## MoTiNb2O8 [#47]
PBEsol results
ΔH_f: -2.6 eV/atom

## AlGaSc4As6 [#156]
MACE-MPA-0 (machine-learned potential) results
ΔH_f: -0.7 eV/atom

## AuLi3I4 [#139]
PBEsol results
remark: doubtful: it includes the strain energy of another functional's geometry
ΔH_f: -1.0 eV/atom

## NbYO4 [#2]
SevenNet-0 (machine-learned potential) results
ΔH_f: -3.1 eV/atom

## Na2LiGa3S3Se3 [P31c]
PBE results
ΔH_f: -0.8 eV/atom

## TiZr2HfO8 [#115]
PBE results
remark: doubtful: it includes the strain energy of another functional's geometry
ΔH_f: -3.3 eV/atom

## Al2NiAg [#187]
LDA results
ΔH_f: -0.3 eV/atom

## PtAs2 [#58]
PET-OMat-S (machine-learned potential) results
ΔH_f: -0.5 eV/atom
measured: PtAs2 (Pa-3): formation enthalpy = -175.7 kJ/mol (powder, 298 K, torsion effusion decomposition pressures)

## ZrHfGe2O8 [#21]
SCAN results
remark: doubtful: it includes the strain energy of another functional's geometry
ΔH_f: -2.7 eV/atom

## rock-salt TiN [Fm-3m]
optB86b-vdW results
remark: doubtful: it includes the strain energy of another functional's geometry
ΔH_f: -2.0 eV/atom
measured: formation enthalpy = -338 kJ/mol (fcc)

## SnSi3C2Ge2 [#156]
PBE results
ΔH_f: 0.2 eV/atom

## Al6WTi [#123]
PBEsol results
ΔH_f: -0.3 eV/atom

## ZnO [P42/mnm]
LDA results
ΔH_f: -1.7 eV/atom
measured: ZnO (P63mc): formation enthalpy = -348.28 kJ/mol, or -1.8048 eV/atom (298.15 K)

## GaCuS2 [#156]
PBEsol results
ΔH_f: -0.5 eV/atom

## Zr2CrN3 [#139]
MACE-MPA-0 (machine-learned potential) results
ΔH_f: -1.3 eV/atom

## Zn4Mg3O7 [#8], Cm chemical order, 48% hetero-pairs
MACE-MPA-0 (machine-learned potential) results
ΔH_f: -2.1 eV/atom

## Zr3Hf3N4O6 [#8]
TPSS results
remark: doubtful: it includes the strain energy of another functional's geometry
ΔH_f: -2.7 eV/atom

## Al3Ga2N2As3 [#8]
PBEsol results
ΔH_f: -0.4 eV/atom

## GaCd3 [#166]
PBE results
ΔH_f: 0.0 eV/atom

## CuInP2O6 [#5]
PBE+D3(BJ) results
ΔH_f: -1.5 eV/atom

## cubic BaSnO3 [Pm-3m], started as P4mm
MACE-MPA-0+D3(BJ) (machine-learned potential) results
ΔH_f: -2.5 eV/atom

## PbSnCs2Cl6 [#123]
LDA results
ΔH_f: -1.6 eV/atom

## Hf2SnO6 [Immm]
SevenNet-0 (machine-learned potential) results
ΔH_f: -2.8 eV/atom

## NbTi2MoN4 [#10]
r2SCAN results
remark: doubtful: it includes the strain energy of another functional's geometry
ΔH_f: -1.3 eV/atom